Simulation summary

the strontium gold copper silicide SrAuCuSi₂ (I4̄m2, tetragonal) (uniaxial strain ∥ [001]: +1.6%, transverse dimensions constant) was studied in LDA, where its density of states within about 0.2 eV of the Fermi energy equals 0.316 states/eV per atom.
LaTi2Ga2 (I4/mmm) (on the lattice of LaSc2Ga2) was studied in LDA, where its density of states within about 0.2 eV of the Fermi energy equals 1.540 states/eV per atom, its spin polarization around the Fermi energy equals 3.71 % and its largest atomic spin magnetic moment equals 0.202 μB.
Within r2SCAN, HfZrSnN (P-6m2) is found to have a density of states within about 0.2 eV of the Fermi energy of 0.394 states/eV per atom.
the strontium mercury indium germanide SrHgIn₂Ge (I4mm, tetragonal) was studied in r2SCAN (remark: doubtful), where its density of states within about 0.2 eV of the Fermi energy equals 0.291 states/eV per atom.
ScCu₄In intermetallic (F4̄3m, cubic) ([001] axis strained uniaxially by +0.8%) was studied in OFR2, where its density of states within about 0.2 eV of the Fermi energy equals 0.106 states/eV per atom, its strain energy equals 0.274 meV/atom and its applied uniaxial stress (σ > 0 for tension) equals 1.156 GPa.
Lu2In (P63/mmc) was studied in SG4, where its density of states within about 0.2 eV of the Fermi energy equals 1.113 states/eV per atom.
HfTiCN (P4mm, tetragonal) was studied in revTPSS, where its density of states within about 0.2 eV of the Fermi energy equals 0.249 states/eV per atom.
Within PBEsol, BaHg₂ intermetallic (Imma, orthorhombic) is found to have a density of states within about 0.2 eV of the Fermi energy of 0.602 states/eV per atom.
Within r2SCAN, In₃NAs₂ (P3m1, trigonal) (+1% biaxial strain parallel to (101̄0)) is found to have a density of states within about 0.2 eV of the Fermi energy of 0.111 states/eV per atom, a strain energy of 1.642 meV/atom and an average in-plane stress (tensile positive) of 1.114 GPa.
the barium niobium gold arsenide BaNbAuAs₂ (I4̄m2, tetragonal) (in the BaNbNiAs₂ lattice) was studied in AM05, where its density of states within about 0.2 eV of the Fermi energy equals 0.892 states/eV per atom.
the barium rhodium cobalt antimonide BaRhCoSb₂ (I4̄m2, tetragonal) was studied in HSE06, where its density of states within about 0.2 eV of the Fermi energy equals 0.375 states/eV per atom, its spin polarization around the Fermi energy equals 1.53 %, its G_Hill equals 34.46 GPa, its Hill Young's modulus EH equals 86.39 GPa, its elastic tensor component C11 equals 131.7 GPa and its elastic tensor component C12 equals 31.29 GPa.
ordered Ta₀.₅Nb₀.₅W₃ (P4/mmm, tetragonal) was studied in LDA (remark: doubtful: the k-mesh, or the interpolation on it, may be too coarse), where its density of states within about 0.2 eV of the Fermi energy equals 0.384 states/eV per atom.
Within rVV10, the tungsten rhenium telluride WReTe₄ (R3m, rhombohedral) is found to have a density of states within about 0.2 eV of the Fermi energy of 0.578 states/eV per atom.
Within HSE06, Zr₂Zn₂GaAl intermetallic (P6̄m2, hexagonal) is found to have a density of states within about 0.2 eV of the Fermi energy of 0.331 states/eV per atom, a G_Hill of 84.18 GPa, a Hill Young's modulus EH of 202.9 GPa, an elastic tensor component C11 of 225.6 GPa, an elastic tensor component C12 of 46.35 GPa and an elastic tensor component C13 of 79.22 GPa.
Within optB88-vdW, CsCl-type RhIn (Pm-3m) (remark: doubtful: the average over energy may be far from the value at the Fermi level itself, and can even change the other way) is found to have a density of states within about 0.2 eV of the Fermi energy of 0.652 states/eV per atom.
Within optB86b-vdW, the tungsten cobalt germanide WCoGe (P6₃mc, hexagonal) (in the NbCoGe lattice) is found to have a density of states within about 0.2 eV of the Fermi energy of 0.876 states/eV per atom.
Within PBEsol+D3(BJ), CaLiPb intermetallic (I4/mmm, tetragonal) is found to have a density of states within about 0.2 eV of the Fermi energy of 0.660 states/eV per atom.
NbRuIrCo intermetallic (Pmmm, orthorhombic) (-0.8% biaxial strain parallel to (001)) was studied in HSE06, where its density of states within about 0.2 eV of the Fermi energy equals 0.463 states/eV per atom, its average Fermi velocity equals 6.007 10⁵ m/s, its strain energy equals 2.921 meV/atom and its average in-plane stress (tensile positive) equals -4.316 GPa.
Zr₂CS MAX phase (P6₃/mmc, hexagonal) was studied in r2SCAN, where its density of states within about 0.2 eV of the Fermi energy equals 0.212 states/eV per atom.
Within rev-vdW-DF2, Y₂RuNi intermetallic (P4/mmm, tetragonal) is found to have a density of states within about 0.2 eV of the Fermi energy of 0.504 states/eV per atom.
TaNTe (R3̄m, rhombohedral) was studied in revTPSS, where its density of states within about 0.2 eV of the Fermi energy equals 0.302 states/eV per atom.
Within vdW-DF-cx, 211 MAX phase AlV₂C (-1% biaxial strain parallel to (101̄0)) is found to have a density of states within about 0.2 eV of the Fermi energy of 0.551 states/eV per atom, a strain energy of 3.106 meV/atom and an average in-plane stress (tensile positive) of -4.114 GPa.
Co₃Ni intermetallic (Pm3̄m, cubic) (at 3 GPa) was studied in r2SCAN+SOC, where its density of states within about 0.2 eV of the Fermi energy equals 0.777 states/eV per atom, its largest atomic spin magnetic moment equals 1.920 μB and its maximum magnitude of the site-projected orbital moment equals 0.070 μB.
the zirconium telluride ZrTe₂ (R3̄m, rhombohedral) (+0.5% biaxial strain parallel to (0001)) was studied in r2SCAN+rVV10, where its density of states within about 0.2 eV of the Fermi energy equals 0.200 states/eV per atom, its average Fermi velocity equals 4.091 10⁵ m/s, its strain energy equals 0.400 meV/atom and its average in-plane stress (tensile positive) equals 0.438 GPa.
Within HSE06, Ti2Zr4N3 (Cm) (on the lattice of Ti2Nb4N3) is found to have a density of states within about 0.2 eV of the Fermi energy of 0.484 states/eV per atom.
Within r2SCAN-L, TaTiGeSi3 (C2) is found to have a density of states within about 0.2 eV of the Fermi energy of 0.267 states/eV per atom.
the tungsten germanide W₇Ge (Pm3̄, cubic) was studied in r2SCAN+SOC, where its density of states within about 0.2 eV of the Fermi energy equals 0.434 states/eV per atom.
the magnesium palladium silicide Mg₂PdSi₂ (P4/mbm, tetragonal) was studied in mBEEF, where its density of states within about 0.2 eV of the Fermi energy equals 0.273 states/eV per atom.
CaZrCo₂ intermetallic (P4/mmm, tetragonal) was studied in vdW-DF-cx (remark: doubtful), where its density of states within about 0.2 eV of the Fermi energy equals 0.663 states/eV per atom and its average Fermi velocity equals 2.879 10⁵ m/s.
Zr₂AuAg intermetallic (P4/mmm, tetragonal) (in the Zr₂AuZn lattice) was studied in HSE06, where its density of states within about 0.2 eV of the Fermi energy equals 0.945 states/eV per atom and its average Fermi velocity equals 5.267 10⁵ m/s.
B1 HfC (+1% biaxial strain parallel to (111)) was studied in HSE06, where its density of states within about 0.2 eV of the Fermi energy equals 0.099 states/eV per atom, its strain energy equals 4.248 meV/atom and its average in-plane stress (tensile positive) equals 5.463 GPa.
In the lab, unstrained CoPt3 (Pm-3m) shows an ordered moment of 1.64 μB (for Co, polarized neutron diffraction). Within r2SCAN, CoPt3 (Pm-3m) (+2.4% shear strain between [110] and [001]) is found to have a density of states within about 0.2 eV of the Fermi energy of 0.794 states/eV per atom, an average Fermi velocity of 4.159 10⁵ m/s, a spin polarization around the Fermi energy of -13.48 %, a largest atomic spin magnetic moment of 2.282 μB, a strain energy of 3.199 meV/atom and a shear stress component of 2.963 GPa.